Calculated properties

We ran HSE06 on Ir2CoAl3 (space group #123) and found that its volume is 12.8 Å³ per atom.
When AuLiCuPSe4 (space group #82) is calculated with PBEsol, the volume is 21.8 Å³ per atom.
When Co3Ni (space group Pm-3m) (at 1.5 GPa) is calculated with HISS, the volume is 11.3 Å³ per atom.
When Zr2RuZn (space group #123) is calculated with optB86b-vdW, the volume is 17.7 Å³ per atom.
When Cd2SSe (space group #141) is calculated with PBEsol, the volume is 21.0 Å³ per atom.
We ran AFQMC on CsRbTe (space group F-43m) and found that its volume is 54.5 Å³ per atom.
When CsLiTeCl6 (space group #149) is calculated with PET-MAD-S 1.6 (machine-learned potential), the volume is 33.3 Å³ per atom.
When TaSiP (space group P4/nmm) is calculated with WC, the volume is 14.9 Å³ per atom.
When Ag2CuSi (space group #123) is calculated with r²SCAN, the volume is 15.3 Å³ per atom.
We ran PBEsol on Sc6TeS12 (space group #148) and found that its volume is 20.2 Å³ per atom.
As measured, VIr (P4/mmm) has a volume of 14.00 Å³/atom (diffraction). We ran HISS+SOC on L10 VIr (space group #123) and found that its volume is 13.3 Å³ per atom.
When Mg2NiAg (space group #123) is calculated with PBEsol, the volume is 15.7 Å³ per atom.
We ran PBEsol on Cs4Sr4AsPBi2 (space group #107) and found that its volume is 43.3 Å³ per atom.
We ran r2SCAN+rVV10 on PdMn3B2 (space group #42) and found that its volume is 10.7 Å³ per atom.
When Hf2PdAg3 (space group #99) is calculated with r²SCAN, the volume is 18.0 Å³ per atom.
When HfSnO4 (space group Cmmm) is calculated with TM, the volume is 12.4 Å³ per atom.
When Mg4HfAg (space group #123) is calculated with PET-MAD-S 1.6 (machine-learned potential), the volume is 20.6 Å³ per atom.
When Be5SSe4 (space group #160) is calculated with r²SCAN, the volume is 16.6 Å³ per atom.
When Hf2Mn (space group #139) is calculated with PBEsol, the volume is 17.2 Å³ per atom.
We ran PET-MAD-S 1.6 (machine-learned potential) on MgZn4SeTe4 (space group #160) (P = 4 GPa) and found that its volume is 26.3 Å³ per atom.
When Ga2TeS (space group #160) is calculated with r²SCAN, the volume is 22.1 Å³ per atom.
We ran r²SCAN on W2SiGe (space group Pmmm) and found that its volume is 14.9 Å³ per atom.
When SrCo3Ga2 (space group #191) is calculated with PET-OMat-S (machine-learned potential), the volume is 15.8 Å³ per atom.
We ran PBEsol on PtCuPS2 (space group #36) and found that its volume is 16.2 Å³ per atom.